According to r2SCAN, InGa<sub>5</sub>As<sub>5</sub>Sb (P3m1) (biaxial ε<sub>∥</sub> = -2.4%, (0001) plane) has a V/N of 24 Å³ per atom. At the PBE+U level, Eu<sub>2</sub>STe (P4/mmm) shows a V/N of 32 Å³ per atom. At the PBE level, BAl3AsSb3 (R3m) shows a V/N of 26 Å³ per atom. At the PBE level, Ti<sub>2</sub>MoN<sub>3</sub> (P-3m1) shows a V/N of 10 Å³ per atom. At the PET-OMat-S (machine-learned potential) level, Zr<sub>2</sub>VRu<sub>3</sub>Si<sub>3</sub> (Amm2) (uniaxial strain ε = -4.5% along [100]) shows a V/N of 15 Å³ per atom. According to r2SCAN, PtGe<sub>2</sub>Te<sub>3</sub> (Immm) has a V/N of 24 Å³ per atom. According to PW91, BiSe (Fm-3m) has a V/N of 29 Å³ per atom. Measurements on it find a volume of 26.87 Å³/atom (diffraction). According to PBEsol, scheelite SrWO4 (I41/a) (at 2 GPa) has a V/N of 14 Å³ per atom. At the PBE level, TaZrN<sub>2</sub> (P3m1) (under 3 GPa) shows a V/N of 14 Å³ per atom. According to PET-OMat-S (machine-learned potential), Ga2AlSb3 (Pm) has a V/N of 30 Å³ per atom. At the MACE-MPA-0 (machine-learned potential) level, La<sub>2</sub>PdCoSi<sub>4</sub> (Amm2) (under 16 GPa) shows a V/N of 17 Å³ per atom. At the SevenNet-0 (machine-learned potential) level, ScBiAl<sub>2</sub>O<sub>6</sub> (I-42m) (under 5 GPa) shows a V/N of 10 Å³ per atom. At the PET-OMat-S (machine-learned potential) level, K<sub>2</sub>La<sub>2</sub>SiC<sub>3</sub>O<sub>12</sub> (Pm) (biaxial ε<sub>∥</sub> = +0.75%, (001) plane) shows a V/N of 15 Å³ per atom. According to PET-OMat-S (machine-learned potential), La4PdNiO8 (C2/m) (at 4.5 GPa) (remark: not the ground state) has a V/N of 14 Å³ per atom. At the PBEsol level, PtNiSi<sub>2</sub> (Pmc2<sub>1</sub>) (under 10 GPa) shows a V/N of 13 Å³ per atom. According to PBE, lead (Pb) (Fm-3m) has a V/N of 32 Å³ per atom. When Pb (Fm-3m) is measured, the volume is 30.32 Å³/atom (diffraction). At the PET-OMAD-S (machine-learned potential) level, Sn<sub>2</sub>SSe (R-3m) (biaxial ε<sub>∥</sub> = -2%, (10-10) plane) shows a V/N of 25 Å³ per atom. At the WC level, CdZnS2 (P3m1) shows a V/N of 22 Å³ per atom. At the PBEsol level, In<sub>4</sub>AlN<sub>3</sub>Sb<sub>2</sub> (Cm) shows a V/N of 20 Å³ per atom. According to PBE, Al<sub>5</sub>P<sub>3</sub>As<sub>2</sub> (R3m) has a V/N of 22 Å³ per atom. At the PBEsol level, HfGe<sub>3</sub>O<sub>8</sub> (Cmmm) (biaxial ε<sub>∥</sub> = -3.6%, (001) plane) shows a V/N of 10 Å³ per atom. According to PBE, Al2GaInO6 (#146) (+2.4% (0001) biaxial strain) has a V/N of 10 Å³ per atom. At the PBEsol level, Fe<sub>3</sub>Pt<sub>2</sub> (I4/mmm) shows a V/N of 13 Å³ per atom. At the MACE-MPA-0+D3(BJ) (machine-learned potential) level, YLuTa2O8 (P2) shows a V/N of 12 Å³ per atom. According to PET-OMat-S (machine-learned potential), Ag2PbHfS4 (C2/m) has a V/N of 23 Å³ per atom. According to PET-OMAD-S (machine-learned potential), Zn<sub>2</sub>SeTe (R-3m) has a V/N of 20 Å³ per atom. At the PBEsol level, TiW (Pm-3m) (-0.5% biaxial strain in the (001) plane) shows a V/N of 15 Å³ per atom. At the PBEsol level, SnSiO<sub>4</sub> (Cmmm) (biaxial ε<sub>∥</sub> = -1%, (001) plane) shows a V/N of 10 Å³ per atom. At the GFN1-xTB (tight binding) level, SbB<sub>3</sub>N<sub>4</sub> (Pmm2) (under 1.5 GPa) shows a V/N of 9 Å³ per atom. At the PBEsol level, BaCaHf<sub>2</sub>O<sub>6</sub> (Amm2) shows a V/N of 14 Å³ per atom. According to MACE-MPA-0 (machine-learned potential), LaYO3 (P3m1) has a V/N of 15 Å³ per atom. At the PBEsol level, SRO (SrRuO<sub>3</sub>) (Cmcm) (under 5 GPa) shows a V/N of 12 Å³ per atom. Experimentally, SrRuO3 (Pnma) at ambient pressure has a volume of 12.08 Å³/atom (diffraction).